- octasulfur monoxide (S8O) (Pca21), at 6 GPa: MACE-MPA-0+D3(BJ) (machine-learned potential) cell volume per atom 19.0 Å3/atom [measured: S8O (Pca21) at ambient pressure: volume 23.66 Å³/atom (diffraction)]
- NbCr3C4 (Pm-3m), -3% biaxial strain in the (001) plane: SCAN+rVV10 (remark: doubtful) cell volume per atom 9.3 Å3/atom
- SrAu2GeS2Se2 (P1): DFT-r2SCAN (remark: doubtful: the cells may differ in a second way, such as a distortion that only some of them made, so their differences needn't come from the stated change) ΔE vs. C2 order -9.180 meV per atom
- Hf3VS8 (R-3m): r2SCAN+D3(BJ) (remark: doubtful: it includes the strain energy of another functional's geometry) E_f -1.64 eV/atom
- Ga2BPAs2 (Imm2): DFT (LDA) hole effective mass mh* harmonically averaged over directions 0.178 m₀
- CdAlSbS (R3m): SCAN (remark: doubtful: it includes the strain energy of another functional's geometry) E_f -0.54 eV/atom
- Pb3Cd2S5 (I4/mmm), -1.5% biaxial strain in the (100) plane: DFT-HSE06 c-axis length 27.90 Å, density ρ 7.004 g/cm3, average distance from each atom to its closest neighbor 2.686 Å, shortest center-to-vertex distance in the Cd coordination polyhedron 2.542 Å, distance from cadmium to the furthest atom in its first coordination sphere 2.927 Å, out-of-plane strain ε⊥ for the (100) orientation 1.313 %
- bismuth niobate (BiNbO4) (Cmc21): rSCAN conduction-band effective mass 0.92 m₀
- MnBiO4 (I41/amd), spins parallel: DFT-r2SCAN total magnetic moment per atom 0.33 Bohr magnetons per atom
- Zn2Sn2Se3Te (P4mm): DFT-PBEsol E_f -0.32 eV/atom
- Cr3Te4 (R-3): DFT-PBEsol cell volume per atom 21.8 Å3/atom
- As2SSe2 (C2/m), at 2 GPa: rev-vdW-DF2 (remark: doubtful) conduction-band effective mass 0.12 m₀
- cubic Laves phase NbCr2, +2% uniaxial strain along [110], other dimensions held: DFT (LDA) DOS near EF (about ±0.2 eV) 1.238 states/eV per atom
- Mn4N (Pm-3m), +1.5% biaxial strain in the (110) plane: DFT (LDA) cell volume per atom 9.9 Å3/atom [measured: unstrained Mn4N (Pm-3m): volume 11.57 Å³/atom (diffraction)]
- In4AlPSb4 (R3m): rMS-RPBEl DOS near EF (about ±0.2 eV) 0.037 states/eV per atom
- AgNi2AsO6 (R3), spins alternating (10-11) planes: MS-B86bl (remark: doubtful: it includes the strain energy of another functional's geometry) E − E(FM start) -2.19 meV per Ni atom